DFT results

Crystal  Symmetry  Case  Functional  Remark  Calculated band gap [eV]  observed
PtTiNb$_{2}$S$_{8}$  P3m1, #156  -  GFN1-xTB (tight binding)  doubtful: it relaxed to a cell whose proportions differ from the given one's by over 8%  0.00  -
Sr2RuInO6  Fm-3m  -  r2SCAN  not the ground state  1.08  -
Ca4SeTe3  Cmmm  -  r2SCAN  -  1.94  -
Cu$_{3}$TaSe$_{2}$Te$_{2}$  Cmm2, #35  -  PBEsol  -  1.11  -
beta-TeO$_{3}$  -  (10$\bar{1}$0) in-plane biaxial strain of +1.6%  HSE03  -  2.44  unstrained TeO3 (VF3-type rhombohedral (phase I, beta-TeO3), R-3c): band gap 3.25 eV (powder)
Ge$_{3}$Si$_{2}$C  I$\bar{4}$m2, #119  at 2.5 GPa  N12-SX  doubtful  0.31  -
omega-Ti  -  -  HSEsol  -  0.00  Ti (P63/mmc): band gap 0 eV (a metal, no gap)
Ag$_{2}$HgSnS$_{2}$TeSe  P1, #1  -  HSE06  -  0.60  -
Na2ThBr6  P-31m, #162  -  HSE06+D3(BJ)  -  5.44  -
Mg$_{3}$ZnSe$_{4}$  Amm2, #38  -  DD-r2SCANH  -  4.03  -
Co$_{2}$Pt$_{2}$IrAl  P4mm, #99  -  PBEsol  -  0.00  -
MgCN$_{2}$  R$\bar{3}$m, #166  shear strain of +0.75% between the [11$\bar{2}$0] and [1$\bar{1}$00] directions  BEEF-vdW  -  3.91  -